Calculated properties

crystal  symmetry  case  functional  remark  result  observed
orthorhombic InAlPAs  I2_12_12_1, orthorhombic  -  DFT-r2SCAN  doubtful  m_e* 0.17 mₑ  -
trigonal ZnCdSSe  P3m1, trigonal  Se-site Cl (ClSe), 1 in 9  DFT-r2SCAN  -  calculated largest energy gap near the Fermi level 1.168 eV; calculated energy gap between occupied and unoccupied states 0.000 eV  Cd0.5Zn0.5S0.5Se0.5 (wurtzite, P63mc): band gap 2.45 eV (film, 300 K, optical transmission)
trigonal GeSi5C5Sn  P3m1, trigonal  -  r2SCAN+SOC  -  mean density of states in a window of roughly ±0.4 eV centred on E_F 0.112 states/eV per atom  -
GeSi5N8  Pm  -  mBJ  -  calculated largest energy gap near the Fermi level 5.460 eV; calculated energy gap between occupied and unoccupied states 5.460 eV  -
orthorhombic NiTh  Pnma, orthorhombic  Ni-site Cu (CuNi) (site 2 of 2), 1 in 16  PET-OMat-S (machine-learned potential)  -  ΔE_sub 0.59 eV  -
SnSi7Ge8  Pm  neutral Ge vacancy (site 5 of 8), 32-atom cell  DFT-PBE  -  calculated energy gap between occupied and unoccupied states 0.000 eV  -
orthorhombic Ge2N2O (010) surface  Cmc2_1, orthorhombic  11.6 Å film  DFT-PBEsol  -  surface energy 1.62 J m-2  -
cubic BaF2  Fm-3m  (111) surface, 14.5 Å film  DFT-r2SCAN  -  electron affinity χ 0.75 eV  -
monoclinic InCu2LaO4 (010) surface  C2/m, monoclinic  5.5 Å film  DFT (LDA)  -  ionization potential (IP) 4.34 eV  -
KLaAl8  C2/m  -  PET-OMat-S (machine-learned potential)  -  volume per atom 22.2 Å^3/atom  -
tetragonal AuScGe (100) surface  P4/nmm, tetragonal  9.5 Å film  PET-OMAD-S (machine-learned potential)  -  surface energy 0.90 J m-2  -
PbGeCSi  R3m  neutral C vacancy, 28-atom cell, from the pure elements  SevenNet-0 (machine-learned potential)  -  defect formation enthalpy ΔH_f -1.91 eV  -
tetragonal GeO2  -  neutral Ge vacancy (VGe), under -2% of biaxial strain in the (001) plane, 24-atom cell  DFT-PBE  -  average outward movement of the atoms coordinating the defect site 0.071 Å; largest atomic shift in the host crystal 0.092 Å  -
cubic CdSr3F8  Pm-3m, cubic  -  HSE06@PBE  -  calculated band gap 7.08 eV  -
wolframite-type ScNbO4  P2/c  -  MACE-MPA-0 (machine-learned potential)  -  E_form -3.19 eV atom⁻¹  -
orthorhombic HgSO4 (100) surface  Pmn2_1, orthorhombic  16.4 Å film  DFT (LDA)  -  ionization potential (IP) 7.76 eV  -